AM05 gives MoNiMn2O6 [R3] a net spin moment of 0.8 μB/atom.

rev-vdW-DF2 predicts that ZnSn2MgO4 [Imm2] has a volume per atom of 17 A^3/atom.

HSE06 predicts that Mg2Ge5ZnO8 [P4mm] (at p = 1.5 GPa) has a calculated electronic band gap of 1.3 eV.

PBEsol predicts that In4PdNi3Sr4 [Pm] (ε_biax = +2% in the (010) plane, all other strains zero) (remark: doubtful) has a strain energy per atom of 6.490 meV per atom.

Experimentally, unstrained Sc2BC2 (I4/mmm) has a = 3.326, c = 10.674 Å (diffraction). PBEsol predicts that Sc2BC2 [I4/mmm] (biaxially strained by -0.75% in the (001) plane) has an a of 3.277 Å, a cell length c of 10.62 Å, a mass per unit volume of 3.632 g/cm^3, an average nearest-neighbor distance of 1.779 Å, a shortest C nearest-neighbour distance of 1.484 Å and a longest C bond length in the first coordination shell of 1.484 Å.

r2SCAN predicts that Co21Ga2B6 [Fm-3m] has an electronic density of states near the Fermi level (within about 0.4 eV) of 0.940 states/eV per atom, a spin polarization near the Fermi level of -60.11 % and a largest local spin magnetic moment μ_spin of 2.040 μB.

HSE06 predicts that AlCoSr2 [R3m] has a ΔH_f of 0.2 eV atom⁻¹.

HSEsol gives SiS2 [I4/mcm] (with the lattice vectors of SiSe2) an electron effective mass of 0.80 m_0.